Calculated properties

monoclinic ZrTaN₂ (zirconium tantalum nitride) (No. 12), (010) surface plane, 6.1 Å film; r2SCAN; electronic density of states near the Fermi level (within about 0.2 eV) 0.438 states/eV per atom
AlN (aluminum nitride), neutral missing nitrogen atom (VN), 36-atom cell, Al-rich; optB88-vdW (remark: doubtful: it includes the strain energy of another functional's geometry); formation enthalpy 3.21 eV
monoclinic NiIrCoRuSi₈ (No. 10); r2SCAN (remark: doubtful: the cell and its end members may not have kept one structure); RuCo₂NiSi₈–RuIr₂NiSi₈ mixing energy (Cmmm endmembers as reference) 7.631 meV atom⁻¹
monoclinic HfZr₂TiN₄ (hafnium zirconium titanium nitride) (No. 10); r2SCAN; electronic density of states near the Fermi level (within about 0.4 eV) 0.363 states/eV per atom
monoclinic Zr₅C₂N₃ (No. 12); PET-MAD-S 1.6 (machine-learned potential) (remark: without LO-TO splitting); highest-frequency Γ mode without LO–TO splitting 554 cm⁻¹
orthorhombic TiAl₂ intermetallic (No. 65), (010) surface plane, 6.0 Å film; PBE (remark: doubtful: it includes the strain energy of another functional's geometry); surface energy per unit area 1.55 J/m²
TaTe2 (P63/mmc), sheet, 4 layers; optB88-vdW; calculated band-gap energy 0.00 eV [measured: bulk TaTe2 (C2/m): band gap = 0 eV (metallic, no gap)]
rhombohedral KO₃Br(112̄0) (No. 160), 12.1 Å film; PBE; mean nearest-neighbor separation 1.913 angstrom; vertical distance between the film's topmost and bottommost nuclei 11.21 angstrom; minimum interatomic distance 1.682 angstrom
C (R-3m); vdW-DF-cx; mean atomic volume 8.8 Å³ per atom [measured: C (Fd-3m): volume = 5.67 Å³/atom (303 K, diffraction)]
rhombohedral HgCd₃SeTe₃(112̄0) (No. 160), 6.8 Å film; PBEsol; mean nearest-neighbor separation 2.715 angstrom; vertical distance between the film's topmost and bottommost nuclei 5.064 angstrom; minimum interatomic distance 2.591 angstrom
Li2O (Fm-3m), (110) surface, 14.7 Å film; PBEsol; calculated smallest valence-to-conduction band gap at the same k-point 3.583 eV
triclinic ordered Hf₀.₂₅Zr₀.₇₅O₂ (No. 1); MACE-MPA-0+D3(BJ) (machine-learned potential); polycrystalline transverse sound velocity 3.769 km/s; Debye temperature ΘD from the average sound velocity 555.1 K
hexagonal TiMoTe₄ (titanium molybdenum telluride) (No. 187); LDA; formation enthalpy -0.45 eV/atom
Mg4Zn3O7 (C2/m), Cl substituting for O (site 4 of 4), 1 in 21; r2SCAN (remark: doubtful: it includes the strain energy of another functional's geometry); ΔE_sub 5.56 eV
Mg3O2Se (P-3m1), (11-20) surface, 9.9 Å film; PBE; surface energy per unit area 0.36 J/m²
CaZrSi₂ (calcium zirconium silicide), film with its surfaces parallel to the (010) planes, about 8 Å thick (on the ordered crystal's own axes); PBE; lattice constant a 3.757 angstrom; b lattice parameter 10.45 angstrom; mean nearest-neighbor separation 2.640 angstrom; distance between the outermost atomic planes 6.842 angstrom